Calculated properties

PtBi2 (platinum dibismuthide) in #164 by PBE -> cell volume per atom 28.3 Å3/atom [measured: PtBi2 (Pa-3): volume = 25.08 Å³/atom (diffraction)]
MoW3O12 in #107, external pressure of 6 GPa by vdW-DF-cx -> cell volume per atom 13.6 Å3/atom
D022 niobium trialuminide by r2SCAN -> average DOS within approximately ±0.2 eV of the Fermi level 0.115 states/eV per atom
ZnAgF3 in #63, external pressure of 16 GPa by PW91 -> cell volume per atom 11.1 Å3/atom [measured: ZnAgF3 (Pm-3m) at ambient pressure: volume = 11.77 Å³/atom (diffraction)]
zinc-blende gallium antimonide in #216 by HSE06 -> theoretical bandgap energy 0.28 eV [measured: band gap = 0.72 eV (sphalerite, at Γ)]
ZrSiC2 in #8 by PBE (remark: doubtful) -> conduction-band effective mass 1.81 m0
WMoS4 in P-6m2, +1% biaxial strain in the (0001) plane by PBE+D3(BJ) -> cell volume per atom 17.6 Å3/atom
PtHfSi in #62, (001)-plane biaxial strain: +2.4% by PBEsol -> cell volume per atom 16.2 Å3/atom [measured: unstrained PtHfSi (Pnma): volume = 15.91 Å³/atom (diffraction)]
HfTe2 (hafnium ditelluride) in #164 by PBE+D3(BJ) -> (ρλ)_c 77.35 10⁻¹⁶ Ω m²
TiZrHf2O8 in #8 by r2SCAN -> hole effective mass m_h* harmonically averaged over directions 2.912 m0
Y4As2Se3 in P-6m2 by MACE-MPA-0+D3(BJ) (machine-learned potential) -> c44 10.48 GPa, Poisson's ratio ν_H in the Hill approximation 0.367, longitudinal wave speed c_L in a polycrystal 3.743 km s⁻¹, S-wave velocity of the polycrystalline material 1.715 km s⁻¹, Debye temperature from elastic wave velocities 191.7 K
Ag3Co2Ca in #191 by PBE -> highest spin magnetic moment among all atomic sites 1.490 Bohr magnetons
Mo4SeTe7 in Pm, -2.4% biaxial strain in the (001) plane by HSE06@PBE -> theoretical bandgap energy 1.05 eV
B2NP in #187, external pressure of 1.5 GPa by LDA -> theoretical minimum direct energy gap 0.314 eV
Fe2CoPtNi4 in Pmmm, +2.25% shear strain between [100] and [010] by PBEsol -> net magnetic moment μ 1.28 μB per atom
PbMgSb4O12 in P-31m by PBEsol -> mass density 6.419 g/cc, average nearest-neighbor distance ⟨d_NN⟩ 2.035 Å, a-axis lattice constant 5.247 Å, c-axis lattice parameter 9.877 Å, average distance from the Mg site to its 6 nearest neighbors 2.172 Å
Al2GaAs3 in #156 by MACE-MPA-0 (machine-learned potential) -> cell volume per atom 23.5 Å3/atom
Al3LuLa2O9 in #65, external pressure of 1.5 GPa by r2SCAN -> maximum distance from Al to its first-shell neighbors 1.890 Å, ΔV/V_0 -0.683 %
AlGaB2N4 in #38, under uniaxial strain of +2% in the [100] direction, other dimensions fixed by PBEsol -> theoretical bandgap energy 3.02 eV
Ge9Si in #160, (0001)-plane biaxial strain: -1.5% by PBEsol -> (0001) out-of-plane strain 0.579 %
AlGaInP3 in #156, (0001)-plane biaxial strain: -2% by TASK -> conduction-band effective mass 0.37 m0
NiAg2Se2O6 in #166 by PBE+U -> net magnetic moment μ 0.00 μB per atom
Mo4S5SeTe2 in #156, (0001)-plane biaxial strain: -3% by rev-vdW-DF2 -> cell volume per atom 18.9 Å3/atom
SnCoAg2 in #225 by r2SCAN -> net magnetic moment μ 0.44 μB per atom